{"compound": "Se (elemental selenium)", "space_group": "C2", "system": "As_Se center (site 2 of 2), +2% (11-20) epitaxial strain, dopant fraction 1/24", "method": "DFT (PBEsol)", "length of lattice vector a [Å]": 7.172, "b lattice parameter [Å]": 3.959, "c [Å]": 5.238, "average distance from the dopant site to its 2 nearest neighbors [Å]": 2.528, "volumetric strain based on volume per atom [%]": 0.403}
{"compound": "mercury zinc telluride Hg2ZnTe3", "space_group": "C2", "method": "DFT (PBEsol)", "remark": "doubtful: the gap is so narrow that the bands may be inverted", "effective mass of electrons [m_e]": 0.22}
{"compound": "GaSe", "space_group": "P-6m2", "method": "PBE0@PBE", "calculated bandgap energy [eV]": 2.2, "expt.": "band gap 2.1 eV (layered bulk, photoluminescence)"}
{"compound": "Al3PAsSb", "space_group": "P3m1", "system": "O_i (q = 0) center, 24-site supercell", "method": "HSE03", "calculated largest gap near EF [eV]": 0.806, "calculated energy separation between the highest filled and lowest empty states [eV]": 0.806}
{"compound": "HfZrO4 (hafnium zirconate)", "space_group": "Pmmn", "system": "(1 0 0) slab, 3.6 Å slab", "method": "HSE06@PBE", "calculated Eg^dir [eV]": 5.564}
{"compound": "indium gallium aluminum nitride InGa3Al2N6", "space_group": "Cm", "system": "Al_Ga (q = 0) center (site 1 of 3), 36-site supercell", "method": "r2SCAN meta-GGA", "average nearest-neighbor outward relaxation at the defect site [Å]": -0.049, "largest atomic shift in the host crystal [Å]": 0.055}
{"compound": "Sn2SiGe3 (0 1 0)", "space_group": "Cm", "system": "8.5 Å slab, dangling bonds saturated with H", "method": "DFT (PBEsol)", "valence band maximum below the vacuum level [eV]": 4.6}
{"compound": "C49 titanium disilicide (0 0 1)", "system": "8.9 Å slab", "method": "PET-OMat-S (machine-learned potential)", "surface energy [J m⁻²]": 1.6}